crystal & symmetry & case & observed & method & remark & calculated band gap [eV] \\
\hline
SrCaW$_2$O$_8$ & #82 & - & - & HSE06@PBE & - & 6.1 \\
GaNbO$_4$ & #65 & - & - & HSE06@PBE & - & 3.5 \\
TiCoSi & #62 & (001) face, 3.4 Å film & - & r²SCAN & - & 0.0 \\
MgMn6Sn6 & P6/mmm & - & - & LDA & - & 0.0 \\
sinoite (Si$_2$N$_2$O) & - & (110) face, 14.1 Å film & - & PBE0 & - & 6.0 \\
ordered Hf$_{0.5}$Zr$_{0.5}$S$_2$ & #12 & free-standing 2D crystal, 2 layers & - & PBE0@PBE & - & 2.6 \\
Ga$_3$SeS$_2$ & - & free-standing 2D crystal & - & GLLB-SC & - & 3.5 \\
CdSiBi2 & I-42d & (110) surface, 9.2 Å film & - & HSEsol & - & 0.4 \\
rutile-type MoO$_2$ & - & (001) face, 5.4 Å film & - & rVV10 & - & 0.0 \\
KHInBP$_2$O$_9$ & #2 & - & - & HSE06@PBE & - & 6.0 \\
Rb$_2$PtS$_2$ & #71 & (100) face, 7.4 Å film & - & HSE06 & - & 0.0 \\
YGe3 & Cmcm & (001) surface, 5.8 Å film & - & r²SCAN & - & 0.0 \\
BaTiS2O & P4/mmm & - & - & rev-vdW-DF2 & - & 0.2 \\
ordered Sn$_{0.5}$Si$_{0.5}$O$_2$ & #3 & - & - & HSEsol & - & 4.4 \\
tetragonal rutile SnO$_2$ & - & - & band gap 3.7 eV (n-type) & HSE06@PBE & - & 2.8 \\
ordered In$_{0.5}$Ga$_{0.5}$N & #166 & (11$\bar{2}$0) face, 4.7 Å film & In0.5Ga0.5N (alloy, wurtzite, P63mc): band gap 1.75 eV (film, 295 K, optical absorption) & r²SCAN0 & doubtful: the run may have ended in a false, metastable or unconverged electronic or spin state & 0.0 \\